formula & space group & system & functional & mean atomic volume [Å³ per atom] & measured \\
\hline
Sc4Ru & I4/m & - & PET-OMat-S (machine-learned potential) & 21.6 & - \\
Ba2ZnGa & Imm2 & - & HSE06 hybrid DFT & 32.5 & - \\
Hf2PdN & Cmcm & uniaxial [100] strain of +1% & DFT (PBEsol) & 14.7 & - \\
KTlO & C2/m & +1.6% uniaxial strain along [100] & HSE06 hybrid DFT & 24.2 & unstrained KTlO (C2/m): volume = 23.41 Å³/atom (diffraction) \\
Rb2LiAsF6 & Fm-3m & -2.4% uniaxial strain along [001] & r²SCAN+D3(BJ) & 14.3 & - \\
CsRbPb2Br6 & P4/mmm & - & r2SCAN meta-GGA & 41.6 & - \\
Sm6O6TeS2 & P-31m & - & MACE-MPA-0 (machine-learned potential) & 18.9 & - \\
Heusler MnNi2Sb & Fm-3m & - & DFT-LDA & 13.0 & volume = 13.50 Å³/atom (diffraction) \\